crystal & space group & case & method & remark & result & measured \\
\hline
AlGa$_{5}$N$_{6}$ & P3m1 & [11-20] axis strained uniaxially by -0.5% & PBE0@PBE & - & calculated E$_{g}$^dir 4.134 eV & - \\
ZrHf$_{2}$Se$_{6}$ & P-3m1 & - & PBE+D3(BJ) & - & E$_{form}$ -1.33 eV/atom & - \\
MnCsI$_{3}$ & P6$_{3}$/mmc & (0001)-plane biaxial strain: -2.4% & r2SCAN meta-GGA & - & unit cell dimension a 8.085 Å; c-axis length 6.997 Å; mass density 4.767 g/cm^3; average nearest-neighbor distance 3.127 Å; minimum first-shell distance around Cs 4.043 Å; maximum first-shell bond length around cesium 4.219 Å & unstrained MnCsI3 (P63/mmc): a = 8.19, c = 6.958 Å (diffraction) \\
Ta$_{2}$LiKO$_{6}$ & R3 & under 3 GPa & DFT (PBE) & - & V/N 12.3 A^3/atom & - \\
ScAgO$_{2}$ & R-3m & cell parameters taken from KScO$_{2}$ & PET-OMat-S (machine-learned potential) & without LO-TO splitting & highest optical phonon frequency at Γ 470 cm^-1 & - \\
PtSe$_{2}$ & - & 2D slab & DFT (PBE) & without LO-TO splitting & highest optical phonon frequency at Γ 223 cm^-1 & - \\
Al$_{3}$InO$_{6}$ & R3 & (0001)-plane biaxial strain: +1% & DFT (PBEsol) & - & calculated band gap 3.50 eV & - \\
Fe$_{3}$CoB$_{4}$ & Pm & (010)-plane biaxial strain: -2.4% & MACE-MPA-0 (machine-learned potential) & - & V/N 7.6 A^3/atom & - \\